Calculated properties

1. tetragonal Rh2PdSn in I4/mmm, No. 139: DFT (PBEsol) electrical resistivity at 300 K 26.8 μΩ·cm
2. η-AuSn4 in Ccce, No. 68, -0.8% (001) biaxial strain: DFT (r2SCAN) V/N 25.3 Å^3/atom; vs experimental value: unstrained AuSn4 (Aea2): volume = 24.84 Å³/atom (diffraction)
3. hexagonal Sc3AuZn3Si2 in P-62m, No. 189: hybrid DFT (HSE06) computed band gap Eg 0.00 eV
4. cubic Ti6PtSn in Pm-3, No. 200: DFT (PBEsol) E_form -0.51 eV atom⁻¹
5. tetragonal TiVGe in P4/nmm, No. 129: hybrid DFT (HSE06) (remark: doubtful: it includes the strain energy of another functional's geometry) E_form -0.69 eV atom⁻¹
6. MgThN2 in Pmmn: DFT (PBEsol) Debye temperature (elastic) 360.4 K
7. wurtzite magnesium selenide in P63mc, No. 186: PET-OMat-S+D3(BJ) (machine-learned potential) lowest q = 0 optical phonon frequency ν_opt (minus sign if imaginary) 50.87 cm-1
8. trigonal MgLaNi2P2 in P-3m1, No. 164: r²SCAN+rVV10 V/N 15.8 Å^3/atom
9. monoclinic MgZn5S4Te2 in Cm, No. 8, cell parameters taken from CdZn5S4Te2: DFT (PBEsol) (remark: without LO-TO splitting) ω_max(Γ) 335 cm-1
10. monoclinic LuTaS4 in C2/c, No. 15, uniaxial strain ε = +1% along [001]: hybrid DFT (HSE06) a-axis lattice constant 7.785 Å, unit cell dimension b 13.35 Å, c-axis lattice parameter 6.122 Å, mass per unit volume 6.346 g/cm3, average nearest-neighbour interatomic distance 2.425 Å, shortest Lu nearest-neighbour distance 2.682 Å
11. orthorhombic TaTiC in Pmmn, No. 59, cell parameters taken from ZrTiC: vdW-DF-cx N(E) within ~0.2 eV of EF 0.626 states/eV per atom
12. tetragonal Cu2SiO4 in I-42d, No. 122, -0.8% (001) biaxial strain: DFT (PBEsol) computed band gap Eg 0.00 eV
13. tetragonal AgNi2AlO4 in I-42m, No. 121: r²SCAN+rVV10 V/N 11.5 Å^3/atom
14. monoclinic Ba3SrSi2S8 in C2, No. 5: DFT (r2SCAN) mean bond length between the Si site and its 4 nearest neighbours 2.140 Å
15. rhombohedral cadmium cyanamide (CdCN2) in R-3m, No. 166, uniaxial strain ε = +1.5% along [11-20]: DFT (PBEsol) εs 12.3
16. Mn2AlIn3 in Fmmm: DFT (PBEsol) bulk modulus 85 GPa
17. orthorhombic ZnPbHg2SeTe3 in Pmm2, No. 25, cell parameters taken from ZnCdHg2SeTe3: DFT (r2SCAN) (remark: without LO-TO splitting) ω_max(Γ) 199 cm-1
18. stannite copper zinc germanium sulfide in I-42m, No. 121, uniaxial strain ε = +1.6% along [001]: DFT (PBEsol) (remark: without LO-TO splitting) ω_max(Γ) 367 cm-1
19. hexagonal Hf2Ta2Al3 in P6/mmm, No. 191: DFT (r2SCAN) E_form -0.26 eV atom⁻¹
20. Ti6Nb2VZn3 in Cmmm, -2.4% biaxial strain in the (001) plane: r²SCAN+SOC computed band gap Eg 0.00 eV
21. trigonal RbCdTlCl6 in P312, No. 149, cell parameters taken from CsCdTlCl6: MS-PBEl computed band gap Eg 2.63 eV
22. MgAg2GeO4 in I-4: DFT (PBEsol) (remark: doubtful: the cell is unstable against strain in DFT) C11 94.01 GPa, C12 138.7 GPa, C13 92.81 GPa, C33 111.7 GPa, C44 -22.20 GPa
23. Heusler HfCo2Ga, ε = -3% along [111], all other strain components zero: MACE-MPA-0 (machine-learned potential) elastic strain energy 14.86 meV atom⁻¹, uniaxial stress σ (positive in tension) -12.43 GPa
24. tetragonal Ba2V2Se2OF2 in I4/mmm, No. 139, ε = +1.5% along [100], all other strain components zero: DFT (r2SCAN) (remark: not the ground state) lowest q = 0 optical phonon frequency ν_opt (minus sign if imaginary) 68.23 cm-1
25. monoclinic PtNiCuAl2 in Cm, No. 8: DFT (PBEsol) N(E) within ~0.4 eV of EF 0.453 states/eV per atom
26. monoclinic Ge2SnS4 in C2/m, No. 12: DFT (PBEsol) G_VRH 14.57 GPa, VRH-averaged elastic modulus E 38.81 GPa, highest Γ-point phonon frequency of the simulation cell 286.9 cm-1, ν_VRH 0.332, isotropic aggregate VP 3.680 km/s, transverse acoustic velocity vT in polycrystalline form 1.846 km/s
27. monoclinic Mg2Sc2MoWO8 in C2/m, No. 12, uniaxial strain ε = +0.75% along [010]: PET-OMat-S (machine-learned potential) (remark: not the ground state; doubtful: it relaxed to a cell whose proportions differ from the given one's by over 8%) V/N 12.6 Å^3/atom
28. monoclinic Mg2CoZn2Hg in C2/m, No. 12, cell parameters taken from Mg2CoZn2Cu: PET-OMat-S (machine-learned potential) lowest q = 0 optical phonon frequency ν_opt (minus sign if imaginary) 12.53 cm-1
29. tetragonal Mg2PtPd in I4/mmm, No. 139: DFT (PBEsol) Debye temperature (elastic) 309.8 K
30. rhombohedral Ba2Pt3 in R-3m, No. 166: DFT (PBEsol) lowest q = 0 optical phonon frequency ν_opt (minus sign if imaginary) 44.20 cm-1
31. rutile GeO2 in P42/mnm, +2.4% uniaxial strain along [110]: DFT (PBEsol) V/N 9.6 Å^3/atom; vs experimental value: unstrained GeO2 (P42/mnm): volume = 9.22 Å³/atom (diffraction)
32. orthorhombic LaCuPdAu in Pmmm, No. 47: DFT (r2SCAN) N(E) within ~0.2 eV of EF 0.548 states/eV per atom, ⟨vF⟩ 4.714 10⁵ m/s, intraband plasma frequency ωp (isotropic average) 4.934 eV, ρ0λ averaged over transport directions 13.97 10⁻¹⁶ Ω m²